Simulation summary

* PoZr [#194], uniaxial [1-100] strain of +1.5%: PET-MAD-S 1.6 (machine-learned potential) atomic volume 26.1 Å3/atom; vs measured: unstrained PoZr (P63/mmc): volume = 24.30 Å³/atom (diffraction)
* F6MnTi [#225], -1.5% isotropic strain within the (111) plane: DFT-PBEsol highest spin moment of any atom 4.513 μB, magnetocrystalline anisotropy energy (positive for an easy axis) 0.000 meV atom⁻¹, uniaxial magnetocrystalline anisotropy constant Ku (positive for easy axis) 0.003 MJ/m³, strain energy 1.842 meV atom⁻¹, mean in-plane stress σ∥ (positive = tensile) -1.070 GPa
* C6H2Br2N2O [#19]: HSE06+D3 calculated band-gap energy 2.92 eV
* Fe2MgO9Sr3 [#156]: DFT-r2SCAN (remark: doubtful: two programs disagree under PBEsol) calculated band-gap energy 0.51 eV
* Mg2C3 [Pnnm]: revTPSS atomic volume 12.6 Å3/atom
* Mn3Co2PtNi2 [Fmm2], +2.4% biaxial strain in the (001) plane: DFT-r2SCAN (remark: doubtful: it relaxed to a cell whose proportions differ from the given one's by over 8%) net spin moment 0.00 μB/atom
* MoP2 [C2/m]: DFT-PBEsol density of states within about 0.2 eV of the Fermi energy 0.219 states/eV per atom, total-energy difference E − E_Cmc21 17.45 meV atom⁻¹
* Fe3MnTe4 [#111]: DFT-PBEsol net spin moment 0.04 μB/atom
* CaCuRuSi2 [#119], -0.5% isotropic strain within the (001) plane: optB88-vdW density of states within about 0.2 eV of the Fermi energy 0.550 states/eV per atom
* Ge2PbSi5 [#25]: DFT-r2SCAN maximum first-shell Ge–neighbour separation r_max 2.425 Å
* LiPdPt4Sb [#123]: DFT-r2SCAN formation enthalpy -0.38 eV per atom
* C18H24N2O4 [#2], at 2 GPa: r2SCAN+D3(BJ) atomic volume 7.6 Å3/atom; vs measured: C18H24N2O4 (P-1) at ambient pressure: volume = 9.02 Å³/atom (93 K, diffraction)
* Ba2BiO2Te3Y [#8]: DFT-r2SCAN (remark: doubtful) mh* (harmonic average over directions) 0.675 m0
* Al4Cr3 [#139]: DFT-r2SCAN a 2.992 Å, lattice constant c 20.80 Å, D_calc 4.707 g/cm3, ⟨dNN⟩ 2.529 Å
* LaNi2Sb2 [#139]: HSE12 atomic volume 20.1 Å3/atom
* Fe6CoNi [P-6m2]: MACE-MPA-0 (machine-learned potential) lowest optical phonon frequency at Γ (imaginary shown as negative) 31.98 cm-1
* MgPb3Se4 [#215]: DFT-r2SCAN atomic volume 36.1 Å3/atom
* YFeCd5 [P4/mmm], +1.6% biaxial strain in the (110) plane, other dimensions held: PBEsol+DMFT (remark: not the ground state) largest persistent d-electron local moment in the paramagnet 2.227 μB, largest instantaneous d-shell magnetic moment 2.435 μB
* Ca2O3Ta [#71]: PET-OMat-S (machine-learned potential) atomic volume 12.4 Å3/atom
* Al2Ga2NP3 [#8], +1% isotropic strain within the (100) plane: TPSS effective mass of electrons 0.33 m0
* BiO3Sc [#12]: N12 atomic volume 14.0 Å3/atom; vs measured: BiO3Sc (C2): volume = 13.73 Å³/atom (diffraction)
* MgSe4Tl2 [#111]: DFT (LDA) (remark: doubtful: it includes the strain energy of another functional's geometry) formation enthalpy -0.42 eV per atom
* Al4MnPd5 [#123]: PBEsol+SOC (remark: not the ground state) highest spin moment of any atom 3.903 μB, maximum on-site orbital magnetic moment (absolute value) 0.013 μB
* AuPd5 [#123]: EAM (force field) arithmetic mean of the Voigt and Reuss shear moduli 43.93 GPa, aggregate Young's modulus Y (VRH) 122.2 GPa, elastic constant C11 258.9 GPa, elastic constant C12 131.6 GPa, elastic constant C13 170.6 GPa, elastic constant C33 220.1 GPa
* MAX-phase CGaV2: PET-OMAD-S (machine-learned potential) formation enthalpy -0.60 eV per atom
* TcF6 [R-3]: v2-sregTM calculated band-gap energy 0.00 eV
* Mo2S2SeTe, atomically thin sheet, strained +1.6% along both in-plane axes: MGGAC mh* (harmonic average over directions) 3.067 m0
* GeMn2Rh3 [#164], at 3 GPa: SevenNet-0 (machine-learned potential) atomic volume 13.8 Å3/atom
* Al3Pd7 [#12]: vdW-DF-cx density of states within about 0.2 eV of the Fermi energy 0.295 states/eV per atom
* YPt4Ag [F-43m]: DFT-PBEsol (remark: without LO-TO splitting) highest-frequency Γ mode without LO–TO splitting 260 cm-1
* Al2Mg2Se5 [#164], at 1 GPa: PET-MAD-S 1.6+D3(BJ) (machine-learned potential) atomic volume 22.4 Å3/atom
* FeNiSb2Zr4 [#6]: PBEsol+DMFT largest persistent d-electron local moment in the paramagnet 0.335 μB, largest instantaneous d-shell magnetic moment 1.806 μB, ratio of the quasiparticle effective mass to the band mass 1.151